Simulation summary

Q: What does PET-OMat-S (machine-learned potential) give for GaInCu₄TiSc (P4/mmm)?
A: The average volume per atom is 15.9 Å3/atom.

Task: estimate the PET-OMAD-S (machine-learned potential) result for SnIn₂AgCu₂ (P4̄m2).
Answer: average volume per atom 19.6 Å3/atom

Q: What does PBEsol give for SnCu₈ (I4/mmm)?
A: The average volume per atom is 12.4 Å3/atom.

Task: estimate the r2SCAN result for SnIn₂ (C2/m).
Answer: average volume per atom 26.8 Å3/atom

Task: estimate the PBEsol result for ordered Ag₂Zn₀.₅Cd₀.₅GeSe₃Te (Pm).
Answer: average volume per atom 26.4 Å3/atom

Q: What does PBEsol give for MgCd4Te5 (R3m)?
A: The average volume per atom is 34.0 Å3/atom.

Task: estimate the HSE06 result for Cu₅MnGe₂ (Amm2) (remark: not the ground state).
Answer: average volume per atom 13.4 Å3/atom

Task: estimate the PET-MAD-S 1.6 (machine-learned potential) result for Ti₆Si₂CN₂ (C2).
Answer: average volume per atom 13.0 Å3/atom

Task: estimate the MACE-MPA-0 (machine-learned potential) result for PdCa₃ (Pnma).
Answer: average volume per atom 31.8 Å3/atom

Task: estimate the PBEsol result for KSeO₄ (P1̄).
Answer: average volume per atom 17.5 Å3/atom

Task: estimate the SevenNet-l3i5 (machine-learned potential) result for Co3GaAl3 (R-3m).
Answer: average volume per atom 13.2 Å3/atom

Task: estimate the r2SCAN+SOC result for MoTi₂Sb (P4/mmm).
Answer: average volume per atom 17.3 Å3/atom

Q: What does r2SCAN+D3(BJ) give for TiS₂I₂ (P1̄)?
A: The average volume per atom is 28.4 Å3/atom.

Task: estimate the r2SCAN result for ordered Zr₀.₇₅Ti₀.₂₅CoNiZn (I4̄2m).
Answer: average volume per atom 13.2 Å3/atom

Q: What does optB88-vdW give for AlMg₂NaSeS₃ (Cm)?
A: The average volume per atom is 24.1 Å3/atom.

Q: What does PBEsol give for Sn₃Nb₂ (Cmce)?
A: The average volume per atom is 20.9 Å3/atom.

Task: estimate the r2SCAN result for NiPd₂Si₄ (C2/m).
Answer: average volume per atom 14.8 Å3/atom

Task: estimate the r2SCAN result for Zn₂Pd₈Pt (C2/m).
Answer: average volume per atom 14.7 Å3/atom

Q: What does r2SCAN give for ZnKSb (P6̄m2)?
A: The average volume per atom is 31.5 Å3/atom.
In experiments on ZnKSb (P63/mmc), the volume is 31.24 Å³/atom (diffraction).

Task: estimate the PET-OMAD-S (machine-learned potential) result for SnPdSr (P6̄2m).
Answer: average volume per atom 23.6 Å3/atom

Task: estimate the r2SCAN result for ordered In₀.₇₅Ga₀.₂₅Sb (Pm3̄m).
Answer: average volume per atom 27.2 Å3/atom

Q: What does PET-OMAD-S (machine-learned potential) give for ordered Sc₀.₂₅In₀.₂₅Ga₀.₅N (C2/m)?
A: The average volume per atom is 10.7 Å3/atom.

Q: What does PBEsol give for Pb2SiGeO6 (Fm-3m)?
A: The average volume per atom is 10.7 Å3/atom.

Task: estimate the HSE06 result for Co₄Zr₃Ge₄ (Immm).
Answer: average volume per atom 14.6 Å3/atom